Computed values

1T-NbTe2 (P-3m1), at 0.5 GPa; optB88-vdW (remark: without LO-TO splitting); maximum zone-center phonon frequency (no LO-TO splitting): 245 1/cm; vs lab value: NbTe2 (monoclinic distorted 1T, C2/m) at ambient pressure: highest zone-centre phonon 254.1 cm⁻¹ (Raman spectroscopy)
Zn3Se2Te (Imm2), -1.5% biaxial strain in the (001) plane; r2SCAN (remark: without LO-TO splitting); maximum zone-center phonon frequency (no LO-TO splitting): 221 1/cm
Bi3 Br4 S4 Sb1 (P1, #1), biaxially strained by +2.4% in the (100) plane; rVV10 (remark: without LO-TO splitting); maximum zone-center phonon frequency (no LO-TO splitting): 292 1/cm
Cr1 Sn2 (I4/mmm, #139); optB88-vdW (remark: without LO-TO splitting); maximum zone-center phonon frequency (no LO-TO splitting): 210 1/cm
BaTe (Pm-3m); PBEsol (remark: without LO-TO splitting); maximum zone-center phonon frequency (no LO-TO splitting): 72 1/cm
Al1 O6 Pb2 Ta1 (Pmm2, #25); SevenNet-0 (machine-learned potential) (remark: without LO-TO splitting); maximum zone-center phonon frequency (no LO-TO splitting): 677 1/cm
Hg2 Mg1 Te4 Zn1 (P3m1, #156), [112̄0], [0001] shear strain component = +2.25%; PBEsol (remark: without LO-TO splitting); maximum zone-center phonon frequency (no LO-TO splitting): 260 1/cm
Cd2 S1 Se1 Te2 Zn2 (Pm, #6); PBEsol (remark: without LO-TO splitting); maximum zone-center phonon frequency (no LO-TO splitting): 272 1/cm
PbMnF6 (R-3m); N12 (remark: without LO-TO splitting); maximum zone-center phonon frequency (no LO-TO splitting): 613 1/cm
La2 P1 Ru1 (Amm2, #38); PBEsol (remark: without LO-TO splitting); maximum zone-center phonon frequency (no LO-TO splitting): 283 1/cm
lead telluride (PbTe) (P2₁/m, #11), at a pressure of 1.5 GPa; PBEsol (remark: without LO-TO splitting); maximum zone-center phonon frequency (no LO-TO splitting): 108 1/cm; vs lab value: PbTe (Fm-3m) at ambient pressure: highest zone-centre phonon 31.7 cm⁻¹ (a transverse optical mode, at 300 K)
Ag1 Au1 O4 Sr2 (C2/m, #12), biaxially strained by +0.5% in the (100) plane; HSE06 (remark: without LO-TO splitting); maximum zone-center phonon frequency (no LO-TO splitting): 566 1/cm